Simulation summary

According to HSE06, CsTlSiSe3 in C2/m has a theoretical band gap of 2.72 eV. At the r2SCAN level, the (001) facet of Ba3ZnIn in Pmc2_1 shows a surface energy of 0.34 J/m2. At the r2SCAN level, Sr3Cu4Zn4 in Immm shows a volume of 21.3 Å³/atom. At the r2SCAN level, the (031) surface of ZrFeCo in Imma shows a work function of 3.81 eV. At the r²SCAN+rVV10 level, zirconium phosphate sulfate (Zr2(PO4)2(SO4)) in Pc shows a density of 3.17 g/cm³, an energy above competing phases of -11 meV/atom and a cohesive energy of 6.04 eV/atom. At the r²SCAN+U level, Rb2VO3 in Cmce shows a formation energy of -2.22 eV/atom. At the r2SCAN level, CeHf7O16 in P1 shows a formation energy of -3.75 eV/atom. According to r2SCAN, Ca3CdTe4 in P-43m has a largest longitudinal piezoelectric stress coefficient of 0.21 C/m², a largest longitudinal piezoelectric strain coefficient of 14.4 pC/N, a largest longitudinal piezoelectric voltage coefficient of 212.3 mV m/N, a largest piezoelectric shear coefficient of 25.0 pC/N, a hydrostatic piezoelectric coefficient of 0.0 pC/N and a largest coupling of a longitudinal thickness vibration of 1.8 %. According to r2SCAN, the (105) facet of Sr3Ag4Ga4 in Immm has a surface energy of 0.76 J/m2. At the PBEsol, from the optical spectrum level, Ta4W in I4/m (wavelength: 1064, thickness: 10) shows a plasma energy of the free electrons of 7.12 eV. According to r²SCAN+rVV10, the (010) facet of CsLaZnTe3 in Cmcm has an ionization potential of 3.36 eV. At the r²SCAN with the gap of HSE06, with independent particles level, Ba5Nb4O15 in P-3m1 shows a highest principal refractive index at 450 nm of 2.26. According to r2SCAN, TiGeSb in P4/nmm has a formation energy of -0.45 eV/atom. According to r2SCAN, BaRuB in P4/nmm has a formation energy of -0.31 eV/atom. At the HSE06 level, Mg3Ga2S6 in R3 shows a formation energy of -1.20 eV/atom. At the r2SCAN level, Sc3Ag4 in I4/mmm shows a formation energy of -0.25 eV/atom. In the lab, LaBO3 (P21/m) shows a density of 5.12 g/cm³ (high-temperature monoclinic, X-ray density). At the HSE06+D3 level, H-lanthanum borate in P2_1/m shows a theoretical least direct gap of 6.65 eV, a density of 5.26 g/cm³ and an energy above competing phases of 19 meV/atom. According to r2SCAN, YZr5N4 in C2/m has a formation energy of -1.54 eV/atom. At the HSE06 level, KNaTiO3 in C2/c shows a theoretical band gap of 5.47 eV. According to r2SCAN, Sc2CoP in Amm2 has a magnetic moment of 0.00 μB/atom. According to r2SCAN, TmIr3Ge7 in R-3c (wavelength: 920, thickness: 10) has a reflectance at 920 nm of 52 %, a plasmonic quality −ε1/ε2 at 920 nm of 0.00, a lightness L* of 76, a redness a* of 1, a yellowness b* of 0.0 and a chroma C* of 1. At the HSE06 level, SrPrCuSe3 in Pnma (remark: 4f levels left out) shows a theoretical least direct gap of 1.79 eV. Measurements on MoSe2 (P63/mmc) find a thermal conductivity of 35 W/(m K) (in the basal plane, 295 K, time-domain thermoreflectance) and a thermal conductivity of 2.5 W/(m K) (along c, 295 K, time-domain thermoreflectance). According to r²SCAN+rVV10, 2H-molybdenum diselenide has a lattice thermal conductivity along a at 300 K by the Boltzmann equation in r2SCAN of 49.22 W/(m K), a lattice thermal conductivity along b at 300 K by the Boltzmann equation in r2SCAN of 49.22 W/(m K), a lattice thermal conductivity along c at 300 K by the Boltzmann equation in r2SCAN of 3.13 W/(m K), a free path beyond which half of the heat is carried at 300 K by the Boltzmann equation in r2SCAN of 121.9 nm, a mean lattice thermal conductivity with one isotope of each element at 300 K by the Boltzmann equation in r2SCAN of 37.17 W/(m K) and a share of the heat-carrying phonons' scattering that is by four-phonon collisions at 300 K by the Boltzmann equation in r2SCAN of 1.9 %. According to r²SCAN+rVV10, Cd2AsI in I-42d (temperature: 300) has a lattice thermal conductivity in its best direction at 300 K by the Boltzmann equation in r2SCAN of 0.70 W/(m K), a mean lattice thermal conductivity with one isotope of each element at 300 K by the Boltzmann equation in r2SCAN of 0.69 W/(m K), a share of the heat-carrying phonons' scattering that is by four-phonon collisions at 300 K by the Boltzmann equation in r2SCAN of 41.0 %, a free path beyond which half of the heat is carried at 300 K by the Boltzmann equation in r2SCAN of 19.5 nm, a lattice thermal conductivity along a at 300 K by the Boltzmann equation in r2SCAN of 0.68 W/(m K) and a lattice thermal conductivity along b at 300 K by the Boltzmann equation in r2SCAN of 0.68 W/(m K).